- AgRu3Si2 (space group P6/mmm): PW91 magnetic moment per atom 0.3 μB per atom
- Cs2Ge2Cl3Br3 (space group P-4m2): PET-OMat-S (machine-learned potential) enthalpy of formation -1.4 eV atom⁻¹
- galena (PbS) (space group Fm$\bar{3}$m, cubic), at 1.5 GPa: PET-OMAD-S (machine-learned potential) (remark: without LO-TO splitting) top zone-centre optical mode 89 cm-1 [experiment: PbS (Fm-3m) at ambient pressure: highest zone-centre phonon 65.04 cm⁻¹ (300 K, zone-centre TO phonon)]
- Li$_3$SbNi$_2$O$_6$ (space group C2/c, monoclinic), biaxially strained by -0.75% in the (100) plane: PET-OMat-S (machine-learned potential) energy difference ΔE with respect to the unstrained lattice 1.038 meV atom⁻¹, average in-plane normal stress (+ tensile, − compressive) -2.273 GPa
- Ge$_2$V$_2$Te$_5$ (space group P3m1, trigonal): rVV10 crystal density 5.922 g cm⁻³, average nearest-neighbor distance 2.808 angstrom, lattice parameter a 4.054 angstrom, c lattice constant 34.87 angstrom
- GaSb-I: PBEsol average volume per atom 29 Å^3/atom
- fluorite CeO$_2$, +2% axial strain in the [110] direction: PBE wavenumber of the lowest-lying optical phonon at the Brillouin zone centre (negative if imaginary) 242.6 cm-1
- In3PAs2 (space group Imm2): LDA total energy minus that of the C2 configuration in which 50% of pairs are unlike 0.075 meV atom⁻¹
- ordered MoS$_{0.25}$Te$_{1.75}$ (space group Pm, monoclinic), shear strain of +1.2% between the [100] and [001] directions: rev-vdW-DF2 calculated direct band gap 0.738 eV
- half-Heusler BiPtDy, biaxially strained by -1% in the (001) plane: PET-OMat-S (machine-learned potential) energy difference ΔE with respect to the unstrained lattice 2.406 meV atom⁻¹, average in-plane normal stress (+ tensile, − compressive) -1.541 GPa
- 2H-WSe2 (space group P63/mmc), +3.6% biaxial strain in the (0001) plane, other dimensions held: GFN1-xTB (tight binding) energy difference ΔE with respect to the unstrained lattice 29.33 meV atom⁻¹, average in-plane normal stress (+ tensile, − compressive) 6.462 GPa
- MoSSe, nanosheet: HSE06 (remark: doubtful) E$_{vac}$ − E$_{VBM}$ 5.8 eV
- α-TeO$_2$, uniaxially strained by -3.6% along [110], zero transverse strain: PBE reciprocal of the direction-averaged inverse hole effective mass 1.781 m_0
- Cu$_2$MnBr$_6$ (copper manganese bromide), nanosheet: PBE electron affinity χ 5.9 eV
- Ga$_3$P$_2$Sb (space group I$\bar{4}$m2, tetragonal): RPBE average volume per atom 25 Å^3/atom
- Y$_3$In$_5$N$_8$ (yttrium indium nitride) (space group Cmm2, orthorhombic), biaxially strained by +2.4% in the (001) plane: PET-OMAD-S (machine-learned potential) energy difference ΔE with respect to the unstrained lattice 15.64 meV atom⁻¹, average in-plane normal stress (+ tensile, − compressive) 7.658 GPa
- NiCa$_2$As$_2$O$_8$ (space group C2/m, monoclinic): r2SCAN magnetic moment per atom 0.0 μB per atom
- Sc4GeO8 (space group C2/m), on the lattice of Ga4GeO8: LDA reciprocal of the direction-averaged inverse hole effective mass 1.790 m_0
- Fe-Co-Pt-Ni compound Fe$_2$CoPtNi$_8$ (space group Amm2, orthorhombic): PBEsol average volume per atom 11 Å^3/atom
- ordered InSe$_{0.75}$S$_{0.25}$ (space group P3m1, trigonal): MACE-MPA-0+D3(BJ) (machine-learned potential) G$_{VRH}$ 16.05 GPa, VRH-averaged elastic modulus E 41.29 GPa, C11 71.14 GPa, C12 27.38 GPa, C13 13.20 GPa, C33 48.99 GPa
- ordered InP$_{0.5}$As$_{0.5}$ (space group P3m1, trigonal), -1.5% axial strain in the [0001] direction: PBEsol average volume per atom 27 Å^3/atom
- Ti-Al compound TiAl$_2$ (space group Fm$\bar{3}$m, cubic): PBE crystal density 2.829 g cm⁻³, average nearest-neighbor distance 2.688 angstrom, lattice parameter a 6.207 angstrom, average distance from the Ti site to its 8 nearest neighbors 2.688 angstrom [experiment: TiAl2 (I41/amd): density 3.512 g/cm³ (X-ray density)]
- Li$_2$AsTaO$_6$ (space group R3, rhombohedral): LDA enthalpy of formation -2.4 eV atom⁻¹
- cubic TiBaO$_3$ (space group Pm$\bar{3}$m, cubic): PBE effective mass of electrons 0.60 m_0 [experiment: TiBaO3 (P4mm): electron mass 6.5 m_e (n-type)]
- wurtzite AlN: r2SCAN isotropic aggregate V$_P$ 10.92 km s⁻¹, speed of sound (shear waves, polycrystal) 6.391 km s⁻¹, Debye temperature derived from elastic moduli 967.0 K [experiment: longitudinal speed of sound 10.92 km/s (single crystal, average of measured single-crystal elastic constants), transverse speed of sound 6333 m/s (wurtzite), Debye temperature 966 K (single crystal, from elastic constants, average of measured single-crystal elastic constants)]
- ordered Mg$_{0.5}$Zn$_{0.5}$O (space group R$\bar{3}$m, rhombohedral), -2% axial strain in the [1$\bar{1}$00] direction: PBE average volume per atom 10 Å^3/atom
- Bi$_2$P$_2$S$_3$ (space group R$\bar{3}$m, rhombohedral): RPBE wavenumber of the lowest-lying optical phonon at the Brillouin zone centre (negative if imaginary) -117.5 cm-1
- WC-type MoP, biaxially strained by +1.2% in the (0001) plane: PBE density of states within about 0.2 eV of the Fermi energy 0.439 states/eV per atom, average band velocity magnitude at E$_F$ 5.657 10⁵ m/s, energy difference ΔE with respect to the unstrained lattice 4.649 meV atom⁻¹, average in-plane normal stress (+ tensile, − compressive) 4.306 GPa
- PtPd$_2$NiSi$_4$ (platinum palladium nickel silicide) (space group Pm, monoclinic), biaxially strained by -1.5% in the (001) plane: SevenNet-l3i5 (machine-learned potential) average volume per atom 14 Å^3/atom
- AlBNSb (space group P3m1, trigonal): SevenNet-0 (machine-learned potential) (remark: without LO-TO splitting) top zone-centre optical mode 1155 cm-1
- face-centered cubic Au, at 16 GPa: PET-OMAD-S (machine-learned potential) average volume per atom 16 Å^3/atom [experiment: Au (Fm-3m) at ambient pressure: volume 16.96 Å³/atom (diffraction)]
- SnCd$_2$S$_2$Te (space group Imm2, orthorhombic), lattice fixed to that of Pb$_2$SnS$_2$Te: LAK calculated band gap 0.3 eV